Calculated properties

[rev-vdW-DF2] scheelite-type lead molybdate: calculated minimum direct energy gap = 2.914 eV
[PBEsol] Zr5C2N3 (C2/m), (100) slab, 14.6 Å thin film: average distance from each atom to its closest neighbor = 2.215 angstrom, slab thickness d between the centres of the outermost atoms = 13.72 angstrom, closest atom–atom distance = 2.108 angstrom
[PBEsol] Hg2SSe (P3m1): cell length a = 4.252 angstrom, unit cell dimension c = 6.963 angstrom, ρ = 7.803 g/cm³, average distance from each atom to its closest neighbor = 2.579 angstrom, closest atom–atom distance = 2.551 angstrom
[vdW-DF-cx] aluminum (Al), (110) slab, 11.4 Å thin film: calculated band gap = 0.00 eV; vs experiment: bulk Al (Fm-3m): band gap 0 eV (a metal, no gap)
[r²SCAN] Cs2PbSnCl6 (Fm-3m): ρ = 3.771 g/cm³, average distance from each atom to its closest neighbor = 3.023 angstrom, cell length a = 11.23 angstrom, average distance from Cl to its 2 nearest neighbors = 2.808 angstrom
[PBE] tantalum hemicarbide (Ta2C) (R-3m) (remark: doubtful: it includes the strain energy of another functional's geometry): formation energy from the elements = -0.52 eV atom⁻¹; vs experiment: Ta2C (P-3m1): formation enthalpy -51 kcal/mol (298 K)
[LDA] Mg4ZnO5 (Immm), (001) slab, 7.4 Å thin film: average distance from each atom to its closest neighbor = 2.013 angstrom, slab thickness d between the centres of the outermost atoms = 5.800 angstrom, closest atom–atom distance = 1.978 angstrom
[r²SCAN] Zr2Ti3N5 (R-3m), Hf substituting for Zr (Hf_Zr), 1/8 substitution: ΔE_sub = 0.00 eV
[HSE03] orthorhombic magnesium germanium nitride, (100) slab, 11.0 Å thin film: calculated band gap = 2.32 eV; vs experiment: MgGeN2 (Pna21): band gap 4.28 eV (film, optical transmittance)
[LDA (VWN)] PtAu (R-3m): density of electronic states g(E) within roughly 0.2 eV on either side of the Fermi level = 0.614 states/eV per atom, average Fermi velocity = 6.157 10⁵ m/s
[MACE-MPA-0 (machine-learned potential)] Ge4Si (I-4m2), P substituting for Si (P_Si), 1/6 substitution: ΔE_sub = 0.00 eV
[PBE] GeSi5 (Imm2), (010) surface, 11.6 Å film, hydrogen-capped: E_vac − E_VBM = 4.50 eV
[rigid-ion Morse (force field)] BaSrZr2O6 (Pmn21) (remark: doubtful): ΔE_mix vs. Pnma SrZrO3 and Pnma BaZrO3 = 11.00 meV/atom
[PBEsol] Ge2N2O (Cmc21): conduction-band effective mass = 0.32 m0
[revPBE] beta-molybdenum disilicide (P6222), (0001) slab, 6.6 Å thin film (remark: doubtful: it includes the strain energy of another functional's geometry): γ_surf = 1.91 J/m^2
[SevenNet-l3i5+D3(BJ) (machine-learned potential)] Na2HF (P4/mmm): volume = 12.6 Å³ per atom